Relaxed structures from a DFT study of Sc on Ta's site in Ta3N5 (Cmcm)

They can include metastable forms and reference structures, such as a clean host or a free molecule. Learned potentials proposed many of the starting structures, and made any amorphous part.

A periodic cell (N50ScTa29, charge -2), relaxed in r2SCAN with forces of up to 0.10 eV/Å left:
80
Lattice="0 -10.2616 0 0 0 10.2984 -9.6807 -5.1308 0" pbc="T T T"
Ta -7.757 -11.647 0.644
Ta -3.864 -11.626 0.614
Ta -9.679 -6.496 0.603
Ta -5.811 -6.495 0.618
N -5.79 -12.24 0.735
N -3.896 -7.109 0.727
N -0.001 -7.051 0.689
Ta -1.919 -6.52 0.65
N -7.745 -7.108 0.751
N -1.937 -1.97 0.755
N -9.679 -14.941 1.165
N -7.739 -9.778 1.228
N -3.866 -9.774 1.227
N -5.817 -4.642 1.227
N -1.949 -4.646 1.225
N -7.675 -12.588 2.574
Ta -7.762 -8.243 2.571
Ta -3.884 -8.218 2.572
Sc -0.007 -8.226 2.573
N -5.819 -7.532 2.571
N -2.02 -7.452 2.572
Ta -5.815 -3.086 2.572
Ta -1.942 -3.112 2.57
N -0.004 -2.46 2.571
N -3.869 -2.409 2.572
N -7.731 -9.778 3.92
N -3.864 -9.774 3.919
N -5.814 -4.643 3.92
N -1.949 -4.646 3.92
N -9.676 -14.944 3.984
N -5.789 -12.24 4.408
N -7.746 -7.105 4.387
N -3.896 -7.111 4.412
N -1.938 -1.974 4.388
Ta -7.759 -11.648 4.5
Ta -3.866 -11.626 4.533
N -0.003 -7.051 4.452
Ta -5.814 -6.495 4.529
Ta -1.923 -6.514 4.503
Ta 0 -1.37 4.547
Ta 0.001 -8.907 5.736
Ta -7.741 -8.913 5.762
Ta -3.871 -8.887 5.762
Ta -5.805 -3.758 5.762
Ta -1.935 -3.781 5.764
N -7.734 -13.428 5.91
N -9.676 -8.323 5.914
N -5.809 -8.297 5.917
N -1.936 -8.299 5.914
N -3.862 -3.164 5.914
N -7.725 -10.746 6.378
N -3.87 -10.744 6.374
N -5.809 -5.613 6.374
N -1.957 -5.616 6.377
N 0 -0.497 6.399
N -5.795 -12.966 7.721
N -9.671 -12.921 7.725
Ta -7.735 -12.278 7.722
Ta -3.853 -12.285 7.724
N -7.734 -7.833 7.723
N -3.869 -7.834 7.723
Ta -9.665 -7.166 7.723
Ta -5.797 -7.155 7.723
Ta -1.911 -7.149 7.726
N -1.932 -2.703 7.721
N -9.676 -5.63 9.044
N -7.713 -10.748 9.066
N -3.868 -10.744 9.067
N -5.805 -5.614 9.068
N -1.956 -5.616 9.063
N -7.735 -13.432 9.535
N -9.679 -8.326 9.529
N -5.81 -8.298 9.53
N -1.937 -8.299 9.535
N -3.863 -3.165 9.532
Ta -7.746 -8.91 9.678
Ta -3.875 -8.886 9.679
Ta 0 -8.908 9.703
Ta -5.809 -3.757 9.68
Ta -1.938 -3.784 9.678

A periodic cell (N50ScTa29), relaxed in r2SCAN with forces of up to 0.29 eV/Å left:
80
Lattice="0 -10.2616 0 0 0 10.2984 -9.6807 -5.1308 0" pbc="T T T"
Ta -7.721 -11.663 0.649
Ta -3.847 -11.628 0.632
N -0.002 -7.21 0.635
Ta -9.674 -6.512 0.621
Ta -5.824 -6.497 0.627
N -5.789 -12.235 0.726
N -3.892 -7.11 0.722
Ta -1.952 -6.531 0.65
N -7.737 -7.133 0.77
N -1.939 -2.003 0.766
N -7.761 -9.806 1.218
N -3.868 -9.77 1.23
N -1.917 -4.673 1.216
N -5.815 -4.638 1.227
N -0.008 -10.151 1.855
N -7.676 -12.555 2.573
Ta -7.765 -8.273 2.575
Ta -3.888 -8.214 2.574
Sc -0.006 -8.154 2.572
N -5.797 -7.538 2.574
N -2.012 -7.412 2.573
Ta -5.804 -3.082 2.574
Ta -1.923 -3.14 2.574
N -0.001 -2.633 2.571
N -3.883 -2.406 2.572
N -0.001 -10.182 3.242
N -7.749 -9.805 3.929
N -3.861 -9.769 3.92
N -1.929 -4.671 3.93
N -5.814 -4.638 3.922
N -5.791 -12.236 4.419
N -7.737 -7.131 4.374
N -3.891 -7.111 4.424
N -1.941 -1.999 4.375
Ta -7.725 -11.661 4.503
Ta -3.848 -11.627 4.52
N -0.003 -7.219 4.513
Ta -9.676 -6.49 4.513
Ta -5.827 -6.496 4.522
Ta -1.953 -6.528 4.5
Ta -7.76 -8.895 5.754
Ta -3.907 -8.888 5.755
Ta -5.775 -3.758 5.758
Ta -1.927 -3.761 5.755
N -9.679 -8.256 5.925
N -5.833 -8.294 5.928
N -3.846 -3.16 5.922
N -7.707 -13.438 5.954
Ta -0.002 -8.703 5.958
N -1.968 -8.305 5.96
N 0 -0.395 6.25
N -7.721 -10.736 6.372
N -3.864 -10.736 6.367
N -5.811 -5.606 6.369
N -1.966 -5.604 6.371
N -9.678 -12.881 7.73
N -5.751 -12.913 7.724
Ta -7.593 -12.204 7.727
Ta -3.811 -12.244 7.725
N -7.78 -7.777 7.721
N -3.923 -7.79 7.725
Ta -9.667 -7.066 7.716
Ta -5.846 -7.119 7.722
Ta -2.071 -7.074 7.726
N -1.896 -2.646 7.721
N -7.697 -10.734 9.071
N -3.854 -10.736 9.079
N -5.81 -5.606 9.077
N -1.987 -5.602 9.07
N 0.001 -0.396 9.197
N -7.71 -13.438 9.498
Ta -0.004 -8.707 9.499
N -9.68 -8.262 9.512
N -5.834 -8.295 9.52
N -1.968 -8.306 9.494
N -3.848 -3.161 9.525
Ta -7.76 -8.896 9.695
Ta -3.911 -8.888 9.69
Ta -5.777 -3.759 9.689
Ta -1.931 -3.763 9.693

A periodic cell (N50ScTa29, charge +2), relaxed in r2SCAN with forces of up to 0.76 eV/Å left:
80
Lattice="0 -10.2616 0 0 0 10.2984 -9.6807 -5.1308 0" pbc="T T T"
Ta -7.717 -11.664 0.643
Ta -3.865 -11.616 0.634
N -0.002 -7.212 0.613
Ta -9.674 -6.725 0.554
Ta -5.803 -6.487 0.626
Ta -1.954 -6.53 0.647
N -5.79 -12.233 0.723
N -3.888 -7.111 0.721
N -7.733 -7.09 0.797
N -1.943 -1.963 0.79
N -7.748 -9.795 1.205
N -3.873 -9.764 1.23
N -1.935 -4.662 1.204
N -5.81 -4.633 1.227
N -0.01 -10.132 1.935
N -7.675 -12.547 2.573
Ta -7.739 -8.284 2.571
Ta -3.89 -8.214 2.574
Sc -0.002 -8.088 2.575
N -5.793 -7.541 2.574
N -2.009 -7.397 2.574
Ta -1.956 -3.153 2.57
Ta -5.803 -3.085 2.574
N -0.001 -2.617 2.567
N -3.887 -2.415 2.573
N -0.005 -10.15 3.188
N -7.739 -9.794 3.943
N -3.865 -9.764 3.918
N -1.931 -4.66 3.943
N -5.809 -4.632 3.923
N -7.738 -7.087 4.346
N -5.791 -12.232 4.421
N -3.891 -7.11 4.425
N -1.942 -1.96 4.352
Ta -7.719 -11.662 4.508
Ta -3.865 -11.615 4.517
N -0.003 -7.211 4.536
Ta -5.808 -6.485 4.522
Ta -1.958 -6.528 4.5
Ta -9.677 -6.707 4.594
Ta -7.728 -8.923 5.772
Ta -3.91 -8.886 5.755
Ta -5.773 -3.757 5.758
Ta -1.96 -3.787 5.772
N -7.705 -13.433 5.949
N -9.677 -8.265 5.896
N -5.839 -8.285 5.924
N -3.842 -3.155 5.92
Ta -0.004 -8.691 5.974
N -1.971 -8.304 5.951
N -9.678 -5.532 6.207
N -7.705 -10.737 6.385
N -3.872 -10.734 6.364
N -5.805 -5.602 6.367
N -1.994 -5.604 6.384
N -5.737 -12.911 7.723
Ta -7.577 -12.227 7.726
Ta -3.8 -12.228 7.724
N -7.805 -7.763 7.723
N -3.935 -7.793 7.724
N 0 -7.744 7.724
Ta -5.857 -7.104 7.722
Ta -2.086 -7.09 7.723
Ta -9.667 -6.99 7.724
N -1.869 -2.632 7.723
N -7.689 -10.738 9.06
N -3.862 -10.735 9.081
N -5.803 -5.604 9.078
N -1.991 -5.606 9.061
N -9.677 -5.535 9.241
N -7.707 -13.435 9.498
Ta -0.006 -8.694 9.472
N -9.678 -8.271 9.544
N -5.838 -8.286 9.524
N -1.971 -8.305 9.497
N -3.844 -3.159 9.525
Ta -7.726 -8.924 9.672
Ta -3.911 -8.887 9.689
Ta -5.776 -3.76 9.688
Ta -1.965 -3.788 9.67

A periodic cell (N50ScTa29, charge +2, atomic moments summing to 1.4 μB), relaxed in r2SCAN with forces of up to 1.57 eV/Å left:
80
Lattice="0 -10.2616 0 0 0 10.2984 -9.6807 -5.1308 0" pbc="T T T"
Ta -7.713 -11.663 0.641
Ta -3.86 -11.621 0.631
N -0.002 -7.226 0.626
Ta -9.674 -6.685 0.572
Ta -5.811 -6.491 0.626
Ta -1.96 -6.531 0.645
N -5.789 -12.234 0.724
N -3.89 -7.112 0.721
N -7.732 -7.115 0.786
N -1.943 -1.986 0.78
N -7.759 -9.801 1.211
N -3.869 -9.767 1.229
N -1.922 -4.668 1.21
N -5.815 -4.636 1.226
N -0.001 -10.144 1.921
N -7.676 -12.539 2.573
Ta -7.736 -8.286 2.572
Ta -3.889 -8.217 2.574
Sc -0.003 -8.045 2.573
N -5.796 -7.548 2.574
N -2.01 -7.391 2.574
Ta -1.954 -3.155 2.572
Ta -5.804 -3.086 2.574
N -0.001 -2.586 2.571
N -3.884 -2.42 2.573
N -9.678 -15.289 3.203
N -7.748 -9.8 3.937
N -3.857 -9.767 3.919
N -1.922 -4.668 3.937
N -5.815 -4.635 3.923
N -5.791 -12.234 4.42
N -7.734 -7.116 4.359
N -3.892 -7.112 4.424
N -1.944 -1.987 4.363
Ta -7.716 -11.661 4.51
Ta -3.86 -11.621 4.519
N -0.003 -7.228 4.522
Ta -5.815 -6.489 4.524
Ta -1.962 -6.529 4.504
Ta -9.676 -6.677 4.567
Ta -7.729 -8.912 5.765
Ta -3.905 -8.89 5.757
Ta -5.777 -3.761 5.759
Ta -1.959 -3.778 5.765
N -5.835 -8.292 5.929
N -9.678 -8.236 5.887
N -3.845 -3.162 5.924
N -7.709 -13.434 5.957
Ta -0.004 -8.696 5.984
N -1.968 -8.304 5.959
N -9.679 -5.526 6.209
N -7.719 -10.733 6.379
N -3.864 -10.738 6.363
N -5.814 -5.607 6.367
N -1.983 -5.602 6.378
N -5.739 -12.909 7.723
Ta -7.575 -12.213 7.726
Ta -3.805 -12.233 7.724
N -7.805 -7.765 7.723
N -3.934 -7.79 7.724
N 0 -7.732 7.726
Ta -5.855 -7.11 7.722
Ta -2.091 -7.079 7.724
Ta -9.669 -7.001 7.721
N -1.871 -2.635 7.723
N -7.699 -10.732 9.064
N -3.851 -10.738 9.081
N -5.81 -5.607 9.079
N -1.985 -5.602 9.064
N -9.679 -5.526 9.231
N -7.71 -13.435 9.492
Ta -0.006 -8.698 9.466
N -5.835 -8.293 9.52
N -1.968 -8.304 9.491
N -3.847 -3.163 9.523
N -9.679 -8.24 9.554
Ta -7.727 -8.913 9.681
Ta -3.908 -8.89 9.688
Ta -5.779 -3.763 9.687
Ta -1.963 -3.78 9.68

A periodic cell (N50ScTa29, charge +4), relaxed in r2SCAN with forces of up to 0.45 eV/Å left:
80
Lattice="0 -10.2616 0 0 0 10.2984 -9.6807 -5.1308 0" pbc="T T T"
Ta -9.636 -6.742 0.51
Ta -1.901 -6.41 0.46
Ta -3.908 -11.67 0.597
Ta -5.763 -6.46 0.616
N -5.828 -12.231 0.728
Ta -7.751 -11.64 0.653
N -1.973 -1.987 0.74
N -0.066 -7.278 0.768
N -7.694 -7.003 0.812
N -3.729 -7.072 0.966
N -7.805 -9.76 1.216
N -3.988 -9.813 1.185
N -5.802 -4.625 1.232
N -1.853 -4.636 1.222
N -1.034 -10.028 1.665
N -1.855 -9.353 2.037
N -7.614 -12.548 2.591
Ta -7.82 -8.27 2.604
Ta -4.118 -8.293 2.569
N -5.88 -7.662 2.584
Ta -5.777 -3.092 2.592
Ta -1.947 -3.114 2.604
N -3.859 -2.395 2.582
N -0.018 -2.376 2.582
Sc -9.44 -13.325 2.687
N -3.862 -9.784 3.937
N -5.804 -4.622 3.931
N -9.506 -14.929 3.995
N -7.766 -9.741 3.959
N -1.911 -4.597 3.957
N -3.749 -7.062 4.181
N -0.065 -7.025 4.327
N -5.794 -12.207 4.429
N -7.699 -7.061 4.392
N -1.909 -1.955 4.415
Ta -7.724 -11.593 4.54
Ta -3.862 -11.628 4.534
Ta -5.768 -6.462 4.55
Ta -9.623 -6.494 4.563
Ta -1.919 -6.38 4.706
Ta -9.663 -14.004 5.721
Ta -3.845 -8.91 5.751
Ta -7.682 -8.846 5.789
Ta -5.806 -3.713 5.762
Ta -1.918 -3.635 5.786
N -7.749 -13.366 5.906
N -5.754 -8.245 5.881
N -1.926 -8.248 5.938
N -3.856 -3.125 5.926
N -9.632 -8.213 5.965
N -7.693 -10.691 6.389
N -3.851 -10.717 6.384
N -5.755 -5.585 6.363
N -1.954 -5.527 6.427
N -0.013 -0.42 6.461
N -9.668 -12.886 7.708
N -5.796 -12.93 7.722
Ta -7.665 -12.203 7.696
Ta -3.853 -12.248 7.709
N -3.89 -7.819 7.719
Ta -9.626 -7.07 7.69
Ta -5.776 -7.088 7.723
Ta -2.015 -7.133 7.7
N -7.705 -7.776 7.755
N -1.893 -2.657 7.761
N -3.858 -10.737 9.05
N -1.977 -5.559 9.033
N -7.701 -10.717 9.079
N -5.736 -5.599 9.096
N -9.65 -5.499 9.301
Ta -9.676 -13.822 9.42
N -7.735 -13.383 9.545
N -1.973 -8.263 9.481
N -3.88 -3.15 9.52
N -5.768 -8.251 9.589
N -9.641 -8.244 9.58
Ta -7.659 -8.904 9.675
Ta -3.874 -8.925 9.653
Ta -5.824 -3.73 9.685
Ta -1.983 -3.687 9.677

A periodic cell (N50ScTa29, charge -1, atomic moments summing to 0.8 μB), relaxed in r2SCAN with forces of up to 0.13 eV/Å left:
80
Lattice="0 -10.2616 0 0 0 10.2984 -9.6807 -5.1308 0" pbc="T T T"
Ta -7.729 -11.659 0.647
Ta -3.848 -11.627 0.631
N -0.001 -7.193 0.648
Ta -9.679 -6.477 0.605
Ta -5.825 -6.499 0.625
N -5.789 -12.231 0.725
N -3.891 -7.107 0.724
Ta -1.944 -6.529 0.653
N -7.74 -7.123 0.76
N -1.939 -1.993 0.763
N -7.749 -9.798 1.213
N -3.873 -9.768 1.231
N -1.933 -4.668 1.223
N -5.813 -4.636 1.225
N -9.664 -15.263 1.873
N -7.669 -12.552 2.57
Ta -7.779 -8.26 2.562
Ta -3.89 -8.208 2.575
Sc -0.003 -8.153 2.571
N -5.801 -7.529 2.571
N -2.017 -7.417 2.573
Ta -5.804 -3.078 2.572
Ta -1.917 -3.13 2.585
N -0.005 -2.617 2.574
N -3.881 -2.398 2.572
N -0.006 -10.161 3.276
N -7.741 -9.798 3.921
N -3.867 -9.768 3.919
N -1.932 -4.666 3.932
N -5.817 -4.637 3.919
N -5.792 -12.235 4.417
N -7.739 -7.125 4.377
N -3.893 -7.106 4.418
N -1.945 -1.996 4.388
Ta -7.733 -11.656 4.5
Ta -3.852 -11.624 4.52
N -0.001 -7.192 4.497
Ta -9.679 -6.48 4.547
Ta -5.829 -6.496 4.52
Ta -1.946 -6.527 4.5
Ta -7.758 -8.891 5.74
Ta -3.901 -8.886 5.759
Ta -5.78 -3.759 5.756
Ta -1.927 -3.761 5.766
N -7.712 -13.438 5.94
Ta -0.003 -8.739 5.925
N -9.678 -8.284 5.918
N -5.827 -8.293 5.923
N -1.964 -8.299 5.938
N -3.855 -3.161 5.921
N -0.008 -0.403 6.302
N -7.721 -10.737 6.367
N -3.863 -10.734 6.37
N -5.802 -5.606 6.368
N -1.969 -5.608 6.375
N -5.763 -12.918 7.722
Ta -3.817 -12.252 7.726
Ta -7.616 -12.215 7.716
N -7.759 -7.79 7.725
N -3.91 -7.799 7.723
N 0.001 -7.789 7.725
Ta -9.662 -7.101 7.728
Ta -5.836 -7.122 7.725
Ta -2.044 -7.083 7.728
N -1.915 -2.671 7.721
N -7.713 -10.737 9.061
N -3.855 -10.736 9.078
N -5.807 -5.604 9.073
N -1.975 -5.606 9.07
N -9.659 -5.535 9.139
N -7.713 -13.431 9.507
Ta -0.005 -8.741 9.514
N -5.826 -8.292 9.528
N -1.965 -8.305 9.509
N -3.855 -3.161 9.526
N -0.002 -3.159 9.531
Ta -7.764 -8.896 9.678
Ta -3.905 -8.886 9.692
Ta -5.785 -3.756 9.687
Ta -1.931 -3.76 9.703

A periodic cell (N50ScTa29, charge +1, atomic moments summing to 0.7 μB), relaxed in r2SCAN with forces of up to 0.83 eV/Å left:
80
Lattice="0 -10.2616 0 0 0 10.2984 -9.6807 -5.1308 0" pbc="T T T"
Ta -7.72 -11.663 0.649
Ta -3.857 -11.623 0.634
N -0.002 -7.212 0.629
Ta -9.673 -6.621 0.581
Ta -5.812 -6.494 0.627
N -5.789 -12.233 0.726
N -3.89 -7.11 0.724
Ta -1.951 -6.531 0.652
N -7.737 -7.118 0.777
N -1.939 -1.99 0.771
N -7.76 -9.802 1.213
N -3.871 -9.767 1.231
N -1.921 -4.669 1.212
N -5.811 -4.636 1.228
N -0.013 -10.138 1.865
N -7.675 -12.556 2.574
Ta -7.759 -8.28 2.577
Ta -3.89 -8.214 2.576
Sc -0.002 -8.131 2.574
N -5.8 -7.537 2.576
N -2.011 -7.408 2.576
Ta -5.802 -3.083 2.575
Ta -1.931 -3.148 2.574
N 0 -2.63 2.557
N -3.88 -2.407 2.574
N -0.004 -10.204 3.191
N -7.753 -9.801 3.935
N -3.863 -9.765 3.921
N -1.921 -4.667 3.935
N -5.812 -4.633 3.923
N -5.79 -12.231 4.42
N -7.745 -7.109 4.366
N -3.892 -7.107 4.425
N -1.933 -1.979 4.368
Ta -7.723 -11.662 4.506
Ta -3.855 -11.621 4.52
N -0.003 -7.221 4.522
Ta -9.676 -6.554 4.55
Ta -5.819 -6.489 4.522
Ta -1.954 -6.528 4.501
Ta -7.752 -8.902 5.759
Ta -3.91 -8.887 5.758
Ta -5.773 -3.758 5.76
Ta -1.936 -3.768 5.759
N -5.838 -8.288 5.925
N -9.679 -8.245 5.903
N -3.842 -3.156 5.92
N -7.707 -13.437 5.955
Ta -0.003 -8.692 5.974
N -1.969 -8.306 5.958
N -9.679 -5.523 6.246
N -7.717 -10.734 6.375
N -3.864 -10.734 6.366
N -5.809 -5.604 6.369
N -1.979 -5.601 6.375
N -9.679 -12.867 7.732
N -5.745 -12.912 7.723
Ta -7.584 -12.209 7.727
Ta -3.807 -12.239 7.724
N -7.791 -7.775 7.723
N -3.929 -7.792 7.725
Ta -5.85 -7.115 7.722
Ta -2.08 -7.076 7.726
Ta -9.668 -7.043 7.716
N -1.884 -2.644 7.723
N -7.687 -10.735 9.069
N -3.855 -10.737 9.081
N -5.81 -5.607 9.079
N -1.994 -5.604 9.07
N -9.679 -5.531 9.216
N -7.71 -13.438 9.496
Ta -0.007 -8.702 9.489
N -9.679 -8.262 9.531
N -5.834 -8.291 9.522
N -1.969 -8.307 9.494
N -3.848 -3.161 9.525
Ta -7.742 -8.908 9.686
Ta -3.909 -8.891 9.69
Ta -5.778 -3.762 9.689
Ta -1.949 -3.774 9.684

A periodic cell (N50ScTa29, charge +3, atomic moments summing to 0.7 μB), relaxed in r2SCAN with forces of up to 0.56 eV/Å left:
80
Lattice="0 -10.2616 0 0 0 10.2984 -9.6807 -5.1308 0" pbc="T T T"
Ta -9.676 -6.798 0.519
Ta -7.702 -11.662 0.632
Ta -3.865 -11.614 0.634
N -0.003 -7.222 0.61
Ta -5.806 -6.484 0.627
Ta -1.97 -6.529 0.636
N -5.788 -12.234 0.722
N -3.891 -7.111 0.72
N -7.732 -7.083 0.802
N -1.945 -1.956 0.796
N -7.744 -9.794 1.201
N -3.869 -9.764 1.229
N -1.94 -4.661 1.2
N -5.815 -4.632 1.226
N -9.674 -15.254 1.97
N -7.674 -12.534 2.573
Ta -7.727 -8.288 2.57
Ta -3.892 -8.216 2.573
Sc -0.004 -7.957 2.573
N -5.792 -7.552 2.573
N -2.011 -7.382 2.573
Ta -1.969 -3.159 2.571
Ta -5.803 -3.086 2.572
N -0.002 -2.584 2.572
N -3.888 -2.425 2.573
N -9.671 -15.258 3.161
N -7.735 -9.794 3.947
N -3.858 -9.763 3.917
N -1.936 -4.661 3.949
N -5.814 -4.631 3.921
N -7.733 -7.084 4.343
N -5.789 -12.235 4.422
N -3.893 -7.112 4.425
N -1.947 -1.959 4.35
Ta -7.706 -11.662 4.519
Ta -3.866 -11.612 4.516
N -0.003 -7.224 4.537
Ta -5.809 -6.481 4.523
Ta -1.972 -6.529 4.512
Ta -9.678 -6.796 4.618
Ta -7.702 -8.93 5.779
Ta -3.905 -8.89 5.755
Ta -5.778 -3.76 5.757
Ta -1.986 -3.793 5.781
N -9.677 -8.268 5.894
N -5.833 -8.286 5.925
N -3.849 -3.157 5.922
N -7.708 -13.433 5.951
Ta -0.004 -8.7 5.994
N -1.969 -8.305 5.952
N -9.679 -5.54 6.191
N -7.703 -10.738 6.389
N -3.874 -10.736 6.362
N -5.805 -5.605 6.366
N -1.997 -5.605 6.388
N -5.734 -12.911 7.723
Ta -7.569 -12.233 7.725
Ta -3.799 -12.22 7.725
N -7.813 -7.76 7.724
N -3.938 -7.792 7.724
N -0.001 -7.742 7.723
Ta -5.858 -7.097 7.723
Ta -2.094 -7.096 7.723
Ta -9.668 -6.962 7.725
N -1.862 -2.63 7.723
N -7.689 -10.739 9.055
N -3.862 -10.735 9.084
N -5.802 -5.605 9.08
N -1.992 -5.606 9.056
N -9.679 -5.536 9.25
N -7.709 -13.434 9.497
Ta -0.005 -8.697 9.451
N -5.835 -8.287 9.523
N -1.97 -8.303 9.497
N -3.849 -3.159 9.526
N -9.678 -8.274 9.55
Ta -7.703 -8.93 9.664
Ta -3.908 -8.886 9.688
Ta -5.78 -3.761 9.687
Ta -1.988 -3.795 9.663

A periodic cell (N50ScTa29, charge -2), relaxed in r2SCAN with forces of up to 0.14 eV/Å left:
80
Lattice="0 -10.2616 0 0 0 10.2984 -9.6807 -5.1308 0" pbc="T T T"
Ta -7.75 -11.636 0.616
Ta -3.866 -11.635 0.622
Ta -9.678 -6.499 0.607
Ta -5.808 -6.503 0.624
Ta -1.922 -6.507 0.616
N -0.001 -7.092 0.742
N -5.808 -12.232 0.757
N -7.746 -7.095 0.759
N -3.876 -7.101 0.756
N -1.937 -1.965 0.759
N -7.753 -9.786 1.228
N -3.892 -9.781 1.229
N -0.002 -9.778 1.194
N -5.796 -4.65 1.229
N -1.936 -4.656 1.228
N -0.007 -2.481 2.545
N -7.742 -12.702 2.57
Ta -7.77 -8.254 2.577
Ta -0.015 -8.272 2.611
Ta -3.893 -8.24 2.57
N -5.821 -7.56 2.565
N -1.949 -7.578 2.57
Ta -5.816 -3.109 2.573
Ta -1.939 -3.123 2.576
N -3.871 -2.427 2.565
N 0 -9.809 3.845
N -7.721 -9.788 3.924
N -3.871 -9.774 3.922
N -1.958 -4.659 3.922
N -5.801 -4.643 3.924
N -5.792 -12.225 4.367
N -7.75 -7.097 4.373
N -3.894 -7.091 4.367
N -0.002 -7.06 4.355
N -1.937 -1.973 4.376
Ta -3.858 -11.624 4.535
Ta -5.824 -6.492 4.536
Ta 0 -1.321 4.542
Ta -7.746 -11.661 4.551
Ta -1.937 -6.53 4.553
Ta -7.744 -8.906 5.749
Ta -1.927 -3.774 5.747
Sc -9.677 -13.976 5.795
Ta -3.872 -8.878 5.765
Ta -5.801 -3.746 5.77
N -7.674 -13.356 5.924
N -9.674 -8.38 5.912
N -5.807 -8.274 5.909
N -1.997 -8.227 5.93
N -3.862 -3.145 5.911
N 0 -0.575 6.35
N -7.717 -10.735 6.387
N -3.865 -10.738 6.375
N -5.817 -5.607 6.376
N -1.957 -5.605 6.386
N -5.773 -12.972 7.747
Ta -7.73 -12.29 7.71
Ta -3.848 -12.279 7.724
N -7.737 -7.841 7.728
Ta -1.924 -7.159 7.712
Ta -9.668 -7.145 7.675
Ta -5.806 -7.149 7.724
N -1.928 -2.709 7.726
N -9.673 -12.87 7.79
N -3.894 -7.838 7.75
N -7.722 -10.745 9.077
N -3.87 -10.743 9.072
N -9.674 -5.619 9.063
N -5.801 -5.613 9.073
N -1.95 -5.615 9.077
N -7.729 -13.434 9.542
N -1.944 -8.305 9.54
N -9.679 -8.308 9.555
N -5.817 -8.288 9.55
N -3.858 -3.157 9.55
Ta -7.759 -8.897 9.677
Ta -3.885 -8.889 9.677
Ta -0.001 -8.892 9.659
Ta -5.801 -3.759 9.677
Ta -1.927 -3.769 9.676

A periodic cell (N50ScTa29), relaxed in r2SCAN with forces of up to 0.42 eV/Å left:
80
Lattice="0 -10.2616 0 0 0 10.2984 -9.6807 -5.1308 0" pbc="T T T"
Ta -7.664 -11.601 0.585
Ta -3.849 -11.613 0.6
Ta -9.675 -6.496 0.607
Ta -5.823 -6.485 0.602
Ta -2.008 -6.469 0.594
N -5.782 -12.21 0.739
N -3.897 -7.081 0.735
N -7.757 -7.079 0.763
N 0.001 -7.032 0.759
N -1.924 -1.948 0.765
N -7.71 -9.771 1.193
N -3.888 -9.77 1.213
N -5.795 -4.64 1.21
N -1.98 -4.639 1.195
N -0.001 -9.762 1.344
Ta -0.007 -8.103 2.392
N -7.723 -12.693 2.538
Ta -7.686 -8.299 2.537
N -5.794 -7.572 2.528
N -1.961 -7.554 2.532
Ta -2.011 -3.165 2.538
N 0 -2.533 2.52
N -3.89 -2.44 2.534
Ta -3.884 -8.259 2.553
Ta -5.816 -3.129 2.555
N -7.713 -9.826 3.914
N -3.854 -9.786 3.911
N -5.823 -4.653 3.912
N -1.954 -4.693 3.914
N -7.687 -7.191 4.341
N -0.002 -7.17 4.317
N -1.991 -2.059 4.347
N -5.799 -12.242 4.359
N -3.884 -7.112 4.354
Ta -9.676 -6.934 4.447
Ta -7.74 -11.686 4.54
Ta -3.873 -11.638 4.519
Ta -1.94 -6.554 4.541
Ta -5.804 -6.505 4.527
N -9.671 -15.365 4.816
Ta -7.686 -8.942 5.758
Ta -3.859 -8.885 5.751
Ta -5.819 -3.753 5.756
Ta -1.991 -3.811 5.754
Sc -0.001 -8.619 5.947
N -9.677 -8.407 5.897
N -5.787 -8.292 5.915
N -3.886 -3.166 5.919
N -7.661 -13.332 5.967
N -2.018 -8.198 5.97
N -9.671 -5.668 6.171
N -7.71 -10.749 6.382
N -3.857 -10.746 6.351
N -5.825 -5.615 6.354
N -1.979 -5.617 6.383
Ta -9.67 -6.997 7.608
Ta -7.682 -12.266 7.744
Ta -3.837 -12.252 7.709
N -7.749 -7.805 7.7
Ta -5.822 -7.123 7.714
Ta -1.981 -7.133 7.747
N -1.922 -2.667 7.702
N -5.766 -12.959 7.761
N -3.91 -7.828 7.766
N -9.679 -12.82 7.888
N -7.716 -10.711 9.065
N -3.867 -10.724 9.057
N -9.679 -5.553 9.08
N -5.807 -5.593 9.057
N -1.956 -5.58 9.066
N -5.838 -8.267 9.542
N -9.68 -8.214 9.511
N -3.842 -3.135 9.541
N -7.722 -13.413 9.571
Ta -7.773 -8.847 9.627
Ta -0.007 -8.826 9.643
N -1.956 -8.286 9.571
Ta -1.918 -3.716 9.627
Ta -3.909 -8.875 9.654
Ta -5.781 -3.745 9.655
